According to PBE0, Ag2Cu2S4Ti (space group I-42m) has a bulk modulus K of 56 GPa.

At the PET-MAD-S 1.6+D3(BJ) (machine-learned potential) level, ordered Mg0.25Cd0.75At2 (space group I-42m) shows a bulk modulus K of 14 GPa.

At the PBEsol level, Al2BaO6Sn (space group R-3) shows a bulk modulus K of 110 GPa.

According to HSE06, Ni2Si3Ta (space group P-4m2) has a bulk modulus K of 176 GPa.

At the HSE06 level, NbOsP (space group F-43m) shows a bulk modulus K of 240 GPa.

At the PBEsol level, Ge2O8TaY (space group I-4m2) shows a bulk modulus K of 199 GPa.

According to PBEsol+D3(BJ), BN2Na2Rb (space group I4/mmm) has a bulk modulus K of 53 GPa.

At the r²SCAN level, GeSnSr2Zn2 (space group P-6m2) shows a bulk modulus K of 47 GPa.

According to SevenNet-l3i5+D3(BJ) (machine-learned potential), LaGaCO (space group R-3m) has a bulk modulus K of 134 GPa.

According to PBEsol, SnSi3O8 (space group Cmmm) has a bulk modulus K of 261 GPa.

According to PBEsol, Br5ClCs2Si (space group I4mm) has a bulk modulus K of 11 GPa.

According to HSE06, Ba4Zn (space group I4/mmm) has a bulk modulus K of 11 GPa.

At the PET-MAD-S 1.6 (machine-learned potential) level, BaGa2Mg4Si (space group P4/mmm) shows a bulk modulus K of 46 GPa.

According to PBEsol, galena (PbS) has a bulk modulus K of 60 GPa. Measurements on it find a bulk modulus of 51 GPa (alpha, rock salt (B1), angle-dispersive powder XRD in DAC).

At the PBEsol level, HfSiTi (space group P-62m) shows a bulk modulus K of 153 GPa.

At the PBEsol level, ScAgSn2 (space group P4/mmm) shows a bulk modulus K of 81 GPa.

At the PBEsol level, HfNb2Mo3 (space group Cmmm) shows a bulk modulus K of 209 GPa.

At the EAM (force field) level, Ag3AlTi4 (space group I4/mmm) shows a bulk modulus K of 102 GPa.

At the PBEsol level, B2CuHf2 (space group Cmmm) shows a bulk modulus K of 188 GPa.

At the PET-OMAD-S (machine-learned potential) level, CdRu2Sc3 (space group P4/mmm) shows a bulk modulus K of 106 GPa.

At the PET-OMat-S (machine-learned potential) level, CsCuCdSe2 (space group Cmme) shows a bulk modulus K of 16 GPa.

According to PET-OMat-S (machine-learned potential), CuHfInPt (space group F-43m) has a bulk modulus K of 146 GPa.

At the PBEsol level, AgCdSc2 (space group P4/mmm) shows a bulk modulus K of 83 GPa.

According to PET-OMAD-S+D3(BJ) (machine-learned potential), As2Au3CsRb2 (space group R-3m) has a bulk modulus K of 29 GPa.

According to MACE-MPA-0 (machine-learned potential), GeH6K2O6 (space group R-3) has a bulk modulus K of 35 GPa.

According to HSE06, LiBa4AgC2O10 (space group I-42m) has a bulk modulus K of 69 GPa.

At the PBEsol level, Pt3WZn2 (space group P4/mmm) shows a bulk modulus K of 228 GPa.

At the HSE06 level, Nb5Pb (space group Cmmm) shows a bulk modulus K of 171 GPa.

At the PBEsol level, Al2N4ScY (space group P2/m) shows a bulk modulus K of 215 GPa.

According to MACE-MPA-0 (machine-learned potential), Sr6SnO8 (space group Fm-3m) has a bulk modulus K of 83 GPa.

According to PET-OMAD-S (machine-learned potential), TaIr (space group I41/amd) has a bulk modulus K of 281 GPa.

At the HSE06 level, PdNiSn (space group P4/nmm) (remark: doubtful: the cell is unstable against strain in DFT) shows a bulk modulus K of 145 GPa.